[DSH+SOC] Cu2Ga2STe3 (C2), +2% biaxial strain in the (001) plane, other dimensions held: calculated smallest valence-to-conduction band gap at the same k-point = 1.433 eV
[CAM-B3LYP] Mg7Se2Te5 (R3m, no. 160) (remark: doubtful: the k-mesh, or the interpolation on it, may be too coarse): calculated smallest valence-to-conduction band gap at the same k-point = 7.751 eV
[r2SCAN+SOC] HgCN2 (P21/c): calculated smallest valence-to-conduction band gap at the same k-point = 2.431 eV
[HSE] MgZn2Te3 (P3m1): calculated smallest valence-to-conduction band gap at the same k-point = 2.245 eV
[HSEsol] Ga2Al2BP5 (R3m, no. 160), +1% biaxial strain in the (10-10) plane: calculated smallest valence-to-conduction band gap at the same k-point = 1.544 eV
[HSE] ZnIn2SnN4 (I-4), +4.5% shear strain between [100] and [001]: calculated smallest valence-to-conduction band gap at the same k-point = 0.745 eV, strain energy per atom = 8.946 meV/atom, shear stress component = 4.501 GPa
[HSE] ScInW2O8 (P-3m1): calculated smallest valence-to-conduction band gap at the same k-point = 4.467 eV
[OFR2] Zr3S3Se2Te (Cm), +0.75% biaxial strain in the (001) plane: calculated smallest valence-to-conduction band gap at the same k-point = 0.452 eV
[GGA-PBEsol] BaCaPtO3 (C2/m), on the lattice of BaSrPtO3: calculated smallest valence-to-conduction band gap at the same k-point = 0.861 eV
[HSE] CaTiF6 (Fm-3m, no. 225), -1% uniaxial strain along [110]: calculated smallest valence-to-conduction band gap at the same k-point = 7.068 eV
[HSE] LaBiO2Te (I4mm, no. 107): calculated smallest valence-to-conduction band gap at the same k-point = 1.794 eV
[SG4] CaMg2Sb2 (P-3m1, no. 164), +0.5% uniaxial strain along [11-20]: calculated smallest valence-to-conduction band gap at the same k-point = 1.252 eV
[GGA-PBEsol] KMgTeI (P3m1): calculated smallest valence-to-conduction band gap at the same k-point = 2.498 eV
[GW (G₀W₀@r2SCAN)] m-HfO2: calculated smallest valence-to-conduction band gap at the same k-point = 5.911 eV [expt.: smallest direct gap = 5.61 eV (monoclinic, powder, 300 K, diffuse reflectance)]
[HSE] Tl3VO4 (Imm2, no. 44): calculated smallest valence-to-conduction band gap at the same k-point = 3.592 eV
[HSE] Ba2BeN2 (I4/mmm): calculated smallest valence-to-conduction band gap at the same k-point = 1.620 eV